DFT results

We ran GGA-PBEsol on substitutional Fe on the Mo site in tetragonal TaMoN [P4/nmm] (1 in every 8 substituted) and found that its ΔE_sub is 0.62 eV.

We ran HSE on rhombohedral TiAlN₂ [R3̄m] (remark: doubtful: it includes the strain energy of another functional's geometry) and found that its enthalpy of formation is -1.49 eV atom⁻¹.

In experiments on Zn0.40Cd0.60Te (alloy, F-43m), the band gap is 1.84 eV (film, 4.5 K, exciton photoluminescence plus binding energy). We ran HSE on monoclinic Cd₃Zn₂Te₅ [Cm] and found that its computed energy band gap is 1.67 eV.

When the (100) surface of CdHg4Se3Te2 [Imm2] (8.9 Å film) is calculated with vdW-DF3-opt2, the valence band maximum below the vacuum level is 5.33 eV.

We ran HSE on substitutional H on the O site in wakefieldite (YVO₄) (1 in every 24 substituted) (remark: doubtful: it includes the strain energy of another functional's geometry) and found that its ΔE_sub is 4.28 eV.

We ran GGA-PBEsol on orthorhombic TiMn₂Ga₃ [Cmmm] and found that its average DOS within approximately ±0.2 eV of the Fermi level is 0.639 states/eV per atom, its electron spin polarization in an energy window around EF is 3.53 %, its VRH shear modulus G is 64.60 GPa, its Hill-averaged Young's modulus is 164.6 GPa, its maximum atom-resolved spin moment is 2.646 Bohr magnetons and its isotropic Poisson ratio (VRH) is 0.274.

When substitutional Al on the Si site in orthorhombic Cu₂SiO₃ [Cmc2₁] (1 in every 6 substituted) is calculated with HLE16, the net spin magnetisation per cell is 1 Bohr magnetons and the maximum atom-resolved spin moment is 0.099 Bohr magnetons.

We ran r²SCAN on a neutral vacant Pd site (next to 4 Mg, 4 Pd and 4 Pt) in orthorhombic Mg₂PtPd₃ [Cmmm] (36-atom simulation cell) and found that its average DOS within approximately ±0.4 eV of the Fermi level is 0.453 states/eV per atom.

We ran GGA-PBEsol on a (010) slab of orthorhombic Zr₄Co [Ibam] (12.6 Å slab) and found that its average DOS within approximately ±0.2 eV of the Fermi level is 1.400 states/eV per atom.

We ran MS-PBEl on neutral antisite Mg on the Zn sublattice (site 4 of 5) in monoclinic MgZn₅SSe₅ [Pm] (24-atom supercell, referenced to the pure elements) (remark: doubtful: it includes the strain energy of another functional's geometry) and found that its formation enthalpy is -1.26 eV.

When a (110) slab of L21 FeCo₂Ga (8.0 Å slab) is calculated with GGA-PBEsol, the average DOS within approximately ±0.2 eV of the Fermi level is 0.764 states/eV per atom and the maximum atom-resolved spin moment is 2.792 Bohr magnetons.

We ran rev-vdW-DF2 on monoclinic PdHF₆ [C2/m] and found that its average DOS within approximately ±0.4 eV of the Fermi level is 0.723 states/eV per atom.

We ran SevenNet-l3i5 (machine-learned potential) on the (11-20) surface of BaPtTe [P63/mmc] (4.6 Å film) and found that its E_surf is 0.30 J/m².

When Ga3BN2P2 [P3m1] is calculated with r²SCAN, the a-axis length is 3.341 Å, the c-axis length is 11.27 Å, the volumetric mass density is 4.725 g/cm^3, the mean NN distance is 1.922 Å and the shortest interatomic distance is 1.585 Å.

We ran WC on monoclinic Mg₃HfMn₂N₆ [C2/m] (remark: not the ground state) and found that its maximum atom-resolved spin moment is 2.794 Bohr magnetons.

We ran DFT-LDA on a (100) slab of tetragonal CoNi₂Zn [I4/mmm] (7.1 Å slab) and found that its electron work function is 4.70 eV.

We ran rMS-RPBEl on a (110) slab of monoclinic Mg₁₃Mn [C2/m] (14.2 Å slab) (remark: not the ground state; doubtful: it includes the strain energy of another functional's geometry) and found that its E_surf is 0.66 J/m².

We ran PBEsol+DMFT on TiIrCoSi [F-43m] (remark: not the ground state) and found that its largest long-lived d-shell local moment in the paramagnetic state is 1.345 Bohr magnetons and its instantaneous d-shell moment (maximum over sites) is 1.686 Bohr magnetons.

When a (100) thin film of VPd₂ (t ≈ 12 Å, outermost Pd atoms replaced with Pt) is calculated with r²SCAN, the electron work function is 4.83 eV.

We ran HISS on tetragonal Sc₄RuPd₃ [P4/mmm] and found that its average DOS within approximately ±0.2 eV of the Fermi level is 0.450 states/eV per atom.

We ran EAM (force field) on rhombohedral Pt₇Ag₆ [R3̄m] (remark: without LO-TO splitting) and found that its ω_max(Γ) is 202 1/cm.

We ran DFT-LDA on RbNaLiAsCl6 [R3] and found that its electron effective mass is 1.21 m_0.

When a (100) slab of orthorhombic K₃H₂F [Immm] (5.8 Å slab) is calculated with r²SCAN, the computed min. direct gap is 3.424 eV.

When substitutional Sc on the La site in T′-La₂CuO₄ (1 in every 10 substituted) is calculated with r2SCAN+D3(BJ)-ATM+SOC, the average DOS within approximately ±0.4 eV of the Fermi level is 0.129 states/eV per atom.